Calculated properties

According to r2SCAN meta-GGA, C11b Cr2Al [I4/mmm] has an atomic volume of 12.3 Å³/atom.
According to DFT (PBEsol), In2NP [P3m1] has an atomic volume of 20.1 Å³/atom.
At the DFT (PBE) level, ordered PbSe0.5S0.5 [P4/mmm] shows an atomic volume of 28.5 Å³/atom.
According to PET-OMat-S (machine-learned potential), PdPtSi [Pm] has an atomic volume of 14.7 Å³/atom.
At the DFT-LDA level, hexagonal gallium(II) telluride shows an atomic volume of 29.3 Å³/atom. When GaTe (C2/m) is measured, the volume is 29.94 Å³/atom (diffraction).
According to PET-MAD-S 1.6 (machine-learned potential), zinc-blende mercuric selenide [F-43m] has an atomic volume of 29.8 Å³/atom. Experiment gives it a volume of 28.15 Å³/atom (diffraction).
According to Vashishta (force field), low cristobalite (silicon dioxide) has an atomic volume of 13.5 Å³/atom. As measured, it has a volume of 14.27 Å³/atom (diffraction).
At the PBE+D3(BJ) level, In4Te2SeS [Pm] shows an atomic volume of 31.8 Å³/atom.
At the PET-OMat-S (machine-learned potential) level, GeSe2 (germanium(IV) selenide) [I-42d] shows an atomic volume of 30.0 Å³/atom.
At the EAM (force field) level, Mo2WTa2 [Fmmm] shows an atomic volume of 16.6 Å³/atom.
At the PET-OMat-S+D3(BJ) (machine-learned potential) level, BiSbSe3 [R3m] shows an atomic volume of 27.4 Å³/atom.
At the DFT (PBE) level, Pb3SnS4 [Pm-3m] shows an atomic volume of 26.7 Å³/atom.
According to DFT (PBEsol), Cu6TeS2Se3 [P3m1] has an atomic volume of 18.8 Å³/atom.
According to DFT (PBE), rhombohedral BiFeO3 [R3c] (remark: not the ground state) has an atomic volume of 12.4 Å³/atom. Experiment gives BiFeO3 (R3c) a volume of 12.40 Å³/atom (10 K, diffraction).
According to DFT (PBEsol), cuprite (dicopper oxide) has an atomic volume of 12.6 Å³/atom. Experimentally, Cu2O (Pn-3m) has a volume of 12.96 Å³/atom (diffraction).
According to DFT (PBEsol), zinc-blende gallium(III) phosphide has an atomic volume of 20.1 Å³/atom. Measurements on it find a volume of 20.24 Å³/atom (diffraction).
At the DFT (PBE) level, MnTe2 (manganese ditelluride) [Fd-3m] shows an atomic volume of 27.1 Å³/atom. Experimentally, MnTe2 (Pa-3) has a volume of 27.89 Å³/atom (diffraction).
At the SevenNet-l3i5 (machine-learned potential) level, PdFe3N [Pm-3m] shows an atomic volume of 11.5 Å³/atom.
According to Stillinger-Weber (force field), ordered ZnS0.5Se0.5 [P3m1] has an atomic volume of 21.3 Å³/atom.
At the rev-vdW-DF2 level, SnZrS4 [Imma] shows an atomic volume of 23.7 Å³/atom.
At the MACE-MPA-0 (machine-learned potential) level, Al2Ga2InAsP4 [Cm] shows an atomic volume of 22.4 Å³/atom.
According to DFT (PBEsol), MgZn2Se3 [P3m1] has an atomic volume of 23.6 Å³/atom.
At the PET-OMat-S (machine-learned potential) level, RuVO4 [P21/c] shows an atomic volume of 9.7 Å³/atom.
According to DFT (PBE), CdCu2La2 [Cmmm] has an atomic volume of 24.7 Å³/atom.
According to SevenNet-l3i5 (machine-learned potential), Ni3Cu2 [I4/mmm] has an atomic volume of 11.1 Å³/atom.
According to DFT (PBE), NiNbSi [F-43m] has an atomic volume of 15.2 Å³/atom.
At the MACE-MPA-0+D3(BJ) (machine-learned potential) level, ordered GaSe0.5S0.5 [R3m] shows an atomic volume of 23.7 Å³/atom.
According to DFT (PBE), rhombohedral Bi [R-3m] has an atomic volume of 37.4 Å³/atom. Measurements on Bi (R-3m) find a volume of 35.39 Å³/atom (diffraction).
According to MACE-MPA-0 (machine-learned potential), ScBiO2Se [Cmcm] has an atomic volume of 17.4 Å³/atom.
According to DFT (PBEsol), ordered Hf0.5Ti0.5Si2 [Pm] has an atomic volume of 14.9 Å³/atom.
At the MACE-MPA-0 (machine-learned potential) level, SnGe5 [P3m1] shows an atomic volume of 25.2 Å³/atom.
According to DFT (PBEsol), BaSrTi2O6 (BST 50/50) [Cm] has an atomic volume of 12.3 Å³/atom.